Computed values

* anorpiment (arsenic trisulfide): r2SCAN+rVV10 net moment 0.00 μB per atom
* orthorhombic gallium arsenate (GaAsO4) (C222_1): hybrid DFT (HSE06) theoretical band gap 5.41 eV
* monoclinic AgZnGaTe3 (silver zinc gallium telluride) (Cm), native Te interstitial: the study of a defect in DD-RSH-CAM (with r2SCAN+rVV10's lattice and size correction) defect's donor level by DD-RSH-CAM, below the conduction-band bottom 1.25 eV, defect's deepest level by DD-RSH-CAM, from the nearer band edge 0.04 eV
* tetragonal Li2BaTe2 (lithium barium telluride) (I4/mmm), (001) face: DFT (r2SCAN) surface energy 0.50 J/m²
* orthorhombic Sr-Zn-Al compound Sr2Zn2Al (Immm): DFT (r2SCAN) net moment 0.00 μB per atom
* Sc4SiTe3 (R-3m): r2SCAN+rVV10 volume 24.1 Å³ per atom
* (010) monoclinic Hf-Rh-Ir compound Hf4Rh5Ir surface (C2/m): DFT (r2SCAN) work function 4.32 eV
* orthorhombic arsenic pentoxide: DFT (r2SCAN) net moment 0.00 μB per atom
* monoclinic La2FeGaO6 (lanthanum iron gallium oxide) (P2_1/c): r2SCAN+U density 6.89 g/cm³, energy above competing phases 4 meV/atom
* monoclinic Ca2Zr3O8 (calcium zirconium oxide) (C2/m), (100) face: DFT (r2SCAN) semilocal electron affinity 0.31 eV, semilocal ionisation energy 4.64 eV
* C54 TiSi2 (Fddd): DFT (r2SCAN) volume 14.0 Å³ per atom [measured: volume = 14.14 Å³/atom (diffraction)]
* cubic BaSrAlTaO6 (F-43m): DFT (r2SCAN) volume 12.2 Å³ per atom
* monoclinic Mn-Al compound Mn4Al3 (C2/m): DFT (r2SCAN) theoretical band gap 0.00 eV
* (0001) 1T-tantalum diselenide surface: vdW-DF-cx surface energy 0.22 J/m²
* SrNiSn4 (Cmcm): r2SCAN+rVV10 density 7.12 g/cm³, energy above competing phases 49 meV/atom, cohesive energy 3.80 eV/atom, states at Fermi level 0.47 per eV per atom
* In5SnSb3Te (P1): DFT (r2SCAN) density 5.51 g/cm³, energy above competing phases 5 meV/atom, cohesive energy 2.76 eV/atom